According to DFT-r2SCAN, orthorhombic La₂NiTe₆ (lanthanum nickel telluride) [No. 38] has a mean atomic volume of 30 Å3/atom. According to DFT-r2SCAN, tetragonal ZrGeO₄ (zirconium germanate) [No. 141] has a mean atomic volume of 12 Å3/atom. In the lab, ZrGeO4 (I41/a) shows a volume of 10.41 Å³/atom (diffraction).